Calculated properties

Rb2Cd2F4BrCl [I4mm] by PBEsol => polycrystalline transverse sound velocity 1.479 km/s, Debye temperature (elastic) 173.7 K
Hg2 Te3 Zn1 [I2_12_12_1, no. 24] by PET-OMat-S (machine-learned potential) => largest normal-mode wavenumber at the simulation cell's Brillouin-zone center 158.4 cm⁻¹
GdCuOSe [P4/nmm], +1.5% uniaxial strain along [100] by r²SCAN => lowest zone-center optical phonon frequency (negative if imaginary) 52.20 cm⁻¹
strontium gallate (SrGa2O4) [P2_1, no. 4] by HSE06 (remark: without LO-TO splitting) => ω_max(Γ) 795 cm⁻¹
Y2NBr3 [C2/m] by r2SCAN+D3(BJ)-ATM => enthalpy of formation -2.28 eV/atom
Au2 Se3 Si1 [Imm2, no. 44] by HSE06 => volume per atom 24.5 Å3/atom
α-gallium sesquioxide by r²SCAN => lowest zone-center optical phonon frequency (negative if imaginary) 157.8 cm⁻¹, isotropic average of the lattice thermal conductivity tensor at 300 K 15.12 W/m-K, lattice thermal conductivity κ⊥ (normal to c) at 300 K 14.23 W/m-K, lattice thermal conductivity κL along c at 300 K 16.91 W/m-K, orientation-averaged phonon thermal conductivity at 300 K for isotopically pure material 15.24 W/m-K; vs expt.: Ga2O3 (β, C2/m): thermal conductivity = 21 W/(m K)
LaFe2C2 [I4/mmm], +3% biaxial strain in the (001) plane by r²SCAN => density of states within about 0.2 eV of the Fermi energy 0.552 states/eV per atom, elastic strain energy 17.67 meV/atom, average in-plane normal stress (+ tensile, − compressive) 8.010 GPa
PdNiGe [P4/nmm], -1.5% biaxial strain in the (110) plane by HSE06 (remark: without LO-TO splitting) => ω_max(Γ) 319 cm⁻¹
tetragonal potassium azide, uniaxial strain ε = -1% along [100] by HSE06 => theoretical smallest direct gap 5.556 eV
Cu1 O3 Ta1 [R-3c, no. 167] by HSE06 => theoretical band gap Eg 2.20 eV; vs expt.: band gap = 2.23 eV (powder, diffuse reflectance)
K2 S1 Sb1 Sc1 Te3 [Pm, no. 6] by r²SCAN => relative permittivity εr (electronic contribution, averaged over directions) 8.318, static refractive index n(0) averaged over directions 2.884
MoAs [P-6m2] by r2SCAN+rVV10 => density of states within about 0.4 eV of the Fermi energy 0.439 states/eV per atom
RbSbO2 [C2/c], on the lattice of CsSbO2 by revPBE0 => theoretical band gap Eg 4.06 eV
Al1 La2 Pt2 [Immm, no. 71] by r2SCAN+rVV10 => density of states within about 0.2 eV of the Fermi energy 0.694 states/eV per atom
red copper oxide (Cu2O) [P4_32_12, no. 96] by r²SCAN => enthalpy of formation -0.34 eV/atom; vs expt.: Cu2O (cubic, Pn-3m): formation enthalpy = -166.7 kJ/mol, or -0.5759 eV/atom (298 K)
Cu1 Pt4 [I4/mmm, no. 139] by HSE06 (remark: without LO-TO splitting) => ω_max(Γ) 220 cm⁻¹
Ba2 La1 O6 Ru1 [R-3, no. 148], +0.75% biaxial strain parallel to (0001) by HSE06 (remark: not the ground state) => magnetic moment 0.30 μB/atom
In2AlP2As [P3m1], +1% biaxial strain in the (0001) plane by PBEsol on HSE06 bands + SOC => isotropically averaged electron mobility μe at 300 K 3175 cm² V⁻¹ s⁻¹, mean mobility of electrons parallel to the strained plane at T = 300 K 3304 cm² V⁻¹ s⁻¹, μn (300 K, normal to strain plane) 2916 cm² V⁻¹ s⁻¹, μp at 300 K (isotropic average) 147.2 cm² V⁻¹ s⁻¹, hole mobility at 300 K averaged over directions in the strained plane 108.2 cm² V⁻¹ s⁻¹, hole mobility μ⊥ at 300 K (perpendicular to the strain plane) 225.1 cm² V⁻¹ s⁻¹
SrAs2Sc2O7 [R32] by PBEsol => Debye temperature (elastic) 246.9 K
stannite copper cadmium tin sulphide [I-42m, no. 121] by BEEF-vdW => lowest zone-center optical phonon frequency (negative if imaginary) 56.71 cm⁻¹
Co1 La1 O6 Po1 [P312, no. 149], +4.5% biaxial strain parallel to (0001) by r²SCAN => elastic strain energy 42.89 meV/atom, average in-plane normal stress (+ tensile, − compressive) 10.90 GPa
B3 In1 P2 Sb2 [Cmm2, no. 35] by HSE06 (remark: doubtful: it includes the strain energy of another functional's geometry) => enthalpy of formation 0.34 eV/atom
wurtzite MgSe [P63mc], +0.75% uniaxial strain along [1-100] by MGGAC => theoretical smallest direct gap 4.294 eV; vs expt.: unstrained MgSe (zinc blende, F-43m): band gap = 4.05 eV (300 K)